First-principles data

Compound, Symmetry, Case, Functional, Result, experimental value
beta-GdH₂, -, -, r2SCAN, total magnetic moment per atom 0.00 μB/atom, -
CrAs₂O₇, No. 2, -, r2SCAN+U, enthalpy of formation -1.50 eV atom⁻¹, -
Mn₂GeSe₄, No. 111, -, PBE, calculated direct gap Eg^dir 0.47 eV, -
NaIr(SO₄)₂, No. 12, -, r2SCAN, enthalpy of formation -1.38 eV atom⁻¹, -
Sr₆Lu₁₇AuO₃₂, No. 6, -, HSE06, volume 13.8 Å³/atom, -
Rb₃MoI₃Br₃, No. 161, -, r2SCAN+rVV10, density 4.11 g/cm³; energy relative to competing phases 23 meV/atom; energy of cohesion 3.07 eV atom⁻¹, -
Rb₂SiBrF₅, No. 129, -, r2SCAN+rVV10, calculated bandgap energy 5.46 eV, -
MgAu2RhO4, P2/m, -, r2SCAN, density 9.82 g/cm³; energy relative to competing phases -33 meV/atom; Fermi-level density of states 0.59 per eV per atom, -
PtSiS, Pbca, -, r2SCAN, volume 16.6 Å³/atom, -
CsCuF₄, No. 140, -, HSE06, calculated direct gap Eg^dir 3.31 eV; density 4.71 g/cm³, -
ZnBe2MoN4, P21, -, HSE06, calculated direct gap Eg^dir 3.42 eV, -
Ti₄VSi₃, No. 140, -, r2SCAN, volume 14.7 Å³/atom, -
Na₃Al₂Sn₂Bi, No. 63, -, r2SCAN+rVV10, volume 26.6 Å³/atom, -
BePdF₆, No. 148, -, r2SCAN, density 4.76 g/cm³; energy relative to competing phases 68 meV/atom; energy of cohesion 3.74 eV atom⁻¹, -
BaGeOTeSe, No. 19, -, HSE06+D3, calculated direct gap Eg^dir 3.18 eV; density 5.33 g/cm³, -
Ca₂Au₂Pb, No. 127, -, r2SCAN, G 23 GPa; Young's modulus 60 GPa, -
NaInF₄, No. 141, -, "PBEsol, harmonic", "lowest non-acoustic phonon frequency at Γ using the PBEsol functional (negative values denote imaginary modes) -47 cm⁻¹; PBEsol wavenumber of the highest mode at q = 0 with no LO-TO correction 461 cm⁻¹; PBEsol-calculated frequency of the lowest-lying cell-doubling phonon (negative for an unstable mode) 45 cm⁻¹; largest imaginary phonon frequency from PBEsol (shown as negative, 0 if none) -47 cm⁻¹; maximum lattice vibrational frequency at the PBEsol level 461 cm⁻¹", -
SrUV2O6, Pmn21, -, r2SCAN, maximum magnetic moment on an individual atom 1.69 μ_B; saturation magnetic polarisation Js 0.00 T; energy advantage of parallel spin alignment over the best alternative arrangement -8 meV per magnetic atom, -
NaAlSiS₄, No. 82, -, PBE, density 2.02 g/cm³; energy of cohesion 4.03 eV atom⁻¹, -
Cs₂Zr(PO₄)₂, No. 164, -, r2SCAN, density 3.73 g/cm³; energy relative to competing phases -38 meV/atom; energy of cohesion 5.63 eV atom⁻¹, -
PdF2-type CoF₂, -, -, r2SCAN+U, volume 10.7 Å³/atom, CoF2 (P42/mnm): volume 11.68 Å³/atom (diffraction)
Cs3KO2, R-3m, -, HSE06, calculated bandgap energy 1.66 eV, -
Sc₅Mg₃Ru₂Cd₂, No. 216, without spin polarization, r2SCAN, density 4.71 g/cm³; energy of cohesion 3.64 eV atom⁻¹; Fermi-level density of states 0.794 per eV per atom, -
Na₂S, No. 142, -, r2SCAN, enthalpy of formation -1.19 eV atom⁻¹, "Na2S (cubic, Fm-3m): formation enthalpy -372 kJ/mol (298 K)"